{"formula": "ordered Sc0.5Ga0.5N", "sg": "P3m1", "xc": "GLLB-SC", "theoretical E_g^dir [eV]": 3.905}
{"formula": "gamma-TiAl", "sg": "P4/mmm", "case": "+1.5% biaxial strain in the (001) plane", "xc": "PBEsol", "D(E) averaged from about 0.2 eV below to about 0.2 eV above E_F [states/eV per atom]": 0.908, "average v_F [10⁵ m/s]": 3.674, "polarization-averaged intraband plasma energy [eV]": 4.829, "Drude plasma frequency for light polarized in the basal plane [eV]": 4.998, "Drude plasma frequency for light polarized along c [eV]": 4.473, "orientationally averaged ρλ figure of merit [10⁻¹⁶ Ω m²]": 8.827}
{"formula": "IrPdSi2", "sg": "P4/mmm", "xc": "PBE", "formation enthalpy [eV per atom]": -0.26}
{"formula": "layered perovskite O4Sr2Ti", "case": "-2% biaxial strain in the (001) plane", "xc": "PBEsol", "remark": "without LO-TO splitting", "maximum zone-center phonon frequency (no LO-TO splitting) [cm^-1]": 612, "measured": "unstrained O4Sr2Ti (I4/mmm): highest zone-centre phonon 578 cm⁻¹ (powder, Raman)"}